Computed values

Within r2SCAN+rVV10, tetragonal Na₃SbS₄ in P4̄2₁c, #114 is found to have an average volume per atom of 22.7 Å3/atom. Measurements on it find a volume of 23.39 Å³/atom (diffraction).